Ti2Zn3Si [Cmcm] by GGA-PBEsol → total magnetic moment per atom 0.0 μB per atom
PrEuTiO4 [P21/c] by r²SCAN+U (remark: 4f moments left out; the magnetic order is undecided) → total magnetic moment per atom 1.0 μB per atom
SmAlSF4 [C2/m] by r²SCAN+rVV10 (remark: 4f moments left out) → total magnetic moment per atom 0.0 μB per atom
K2Ba3Nb2Re2O13 [I4/mmm] by r2SCAN meta-GGA → total magnetic moment per atom 0.0 μB per atom
NaCo(CO3)2 [R-3] by r²SCAN+U → total magnetic moment per atom 0.0 μB per atom
GeAs2S5 [P21/c] by r²SCAN+rVV10 → total magnetic moment per atom 0.0 μB per atom
MoMn3AlAs4 [Pm] by r²SCAN+rVV10 (remark: the magnetic order is undecided) → total magnetic moment per atom 0.4 μB per atom
Sn2RuSe6 [Pm] by r²SCAN+rVV10 → total magnetic moment per atom 0.0 μB per atom
CaBeB4O8 [P2_1] by r2SCAN meta-GGA → total magnetic moment per atom 0.0 μB per atom
FeRh2H [Immm] by r2SCAN meta-GGA → total magnetic moment per atom 1.0 μB per atom
Co2MnSi [Imm2] by r2SCAN meta-GGA → total magnetic moment per atom 1.5 μB per atom; vs experiment: Co2MnSi (Fm-3m): saturation moment per atom = 1.195 μB (single crystal, 5 K, SQUID magnetometry)
SnRu2Se4 [P1] by r²SCAN+rVV10 (remark: the magnetic order is undecided) → total magnetic moment per atom 0.0 μB per atom
Cd2BeTe3 [Pna2_1] by r²SCAN+rVV10 → total magnetic moment per atom 0.0 μB per atom
In2SiS5 [P1] by r²SCAN+rVV10 → total magnetic moment per atom 0.0 μB per atom
Cu2Ga5O2N [P2_1/c] by r2SCAN meta-GGA → total magnetic moment per atom 0.0 μB per atom
Li4Pb3Ni3Nb2O16 [P1] by r²SCAN+U → total magnetic moment per atom 0.0 μB per atom
Cu2RuO5 [P-1] by r2SCAN meta-GGA → total magnetic moment per atom 0.0 μB per atom
BaIrTe3 [Cmcm] by r2SCAN meta-GGA → total magnetic moment per atom 0.0 μB per atom
ZnGe2P2 [I4_1/amd] by r²SCAN+rVV10 → total magnetic moment per atom 0.0 μB per atom
Ti2TaS5 [Aem2] by r²SCAN+rVV10 → total magnetic moment per atom 0.0 μB per atom
WReC2 [P-6m2] by r2SCAN meta-GGA → total magnetic moment per atom 0.0 μB per atom
1T-TiS2 by rev-vdW-DF2 → total magnetic moment per atom 0.0 μB per atom
V4Si [P-4m2] by r2SCAN meta-GGA (remark: the magnetic order is undecided) → total magnetic moment per atom 0.1 μB per atom
Cs4NaPbNS3 [P-1] by r2SCAN meta-GGA (remark: the magnetic order is undecided) → total magnetic moment per atom 0.0 μB per atom
CrNbO5 [C2] by r²SCAN+U+rVV10 → total magnetic moment per atom 0.0 μB per atom
PbHfF6 [Cmme] by r2SCAN meta-GGA → total magnetic moment per atom 0.0 μB per atom
MoCoPd3P5 [P1] by r²SCAN+rVV10 → total magnetic moment per atom 0.0 μB per atom
LiSrLaAs2 [P63mc] by r²SCAN+rVV10 → total magnetic moment per atom 0.0 μB per atom
PtVSbS6 [P312] by r²SCAN+rVV10 (remark: the magnetic order is undecided) → total magnetic moment per atom 0.0 μB per atom
Hf4MnAlB4 [P-6m2] by r2SCAN meta-GGA (remark: the magnetic order is undecided) → total magnetic moment per atom 0.0 μB per atom
YCrSiO5 [C2/c] by r2SCAN meta-GGA → total magnetic moment per atom 0.0 μB per atom
BaMn2Sb2 [I4/mmm] by r2SCAN meta-GGA → total magnetic moment per atom 0.0 μB per atom